Simulation summary

At the PBEsol level, ordered Ba0.5Sr0.5F2(11-20) surface (R-3m, no. 166) (4.3 Å film) (remark: doubtful: it includes the strain energy of another functional's geometry) shows a specific surface energy of 0.41 J m⁻².
At the rev-vdW-DF2 level, BiSnSbTe4 (R3m, no. 160) shows a mean atomic volume of 33.3 Å3/atom.
In experiments on undoped CdSe (sphalerite, F-43m), the band gap is 1.7 eV (300 K, direct). According to PBE, a neutral Se-on-Cd antisite (Se_Cd) in sphalerite-type cadmium(II) selenide (32-atom cell) has a calculated largest energy gap near the Fermi level of 0.489 eV and a calculated gap between the highest occupied and lowest unoccupied levels of 0.489 eV.
According to rev-vdW-DF2, ordered PtPdSe3Te0.5S0.5 (P1, no. 1) has a volumetric mass density of 7.575 g/cm^3, a nearest-neighbor distance averaged over all atoms of 2.424 angstrom, a lattice constant a of 5.781 angstrom, a unit-cell edge length b of 5.921 angstrom, a unit-cell parameter c of 7.924 angstrom and a S–neighbour distance averaged over the 3 closest atoms of 2.355 angstrom.
According to r2SCAN, the (111) surface plane of diamond (carbon) (12.3 Å film, hydrogen-capped) has an EA of 0.43 eV.
When CaAs3 (triclinic CaP3-family structure, P-1) is measured, the band gap is 0.17 eV (single crystal, magneto-infrared reflectivity). At the r2SCAN level, CaAs3 (C2/m, no. 12) shows a calculated energy gap of 0.00 eV.
As measured, CdSnO3 (R-3) has a band gap of 3.07 eV (ilmenite). At the r2SCAN level, ilmenite cadmium metastannate shows a calculated energy gap of 1.75 eV.
At the PBEsol level, a neutral Ge-on-Te antisite (next to 3 Bi and 3 Sb) in a sheet of GeBiSbTe4 (28-atom cell) shows a height difference Δz between the highest and lowest atoms of 10.85 angstrom, an average nearest-neighbor outward relaxation at the defect site of -0.192 angstrom and a largest host-atom relaxation distance of 0.290 angstrom.
In the lab, CdS (P63mc) shows an ionisation energy of 7.26 eV (photoemission). At the PBE+D3 level, hexagonal cadmium(II) sulfide(11-20) surface (6.2 Å film) shows an ionization potential of 6.00 eV.
According to PBEsol, the (100) surface of Ta2Nb3WC6 (C2/m) (4.7 Å film) has a nearest-neighbor distance averaged over all atoms of 2.150 angstrom, a height difference between the highest and lowest nuclei in the film of 3.186 angstrom and a separation of the closest pair of atoms of 2.095 angstrom.
When bulk CoFe (phase not stated) is measured, the band gap is 0 eV (metallic, no gap). According to WC, the (110) surface of CoFe (Cmme) (9.1 Å film) has a calculated energy gap of 0.00 eV.
At the rev-vdW-DF2 level, an atomically thin sheet of SnPbI6 (R3, no. 146) (1 layer) shows an ionization potential of 6.29 eV.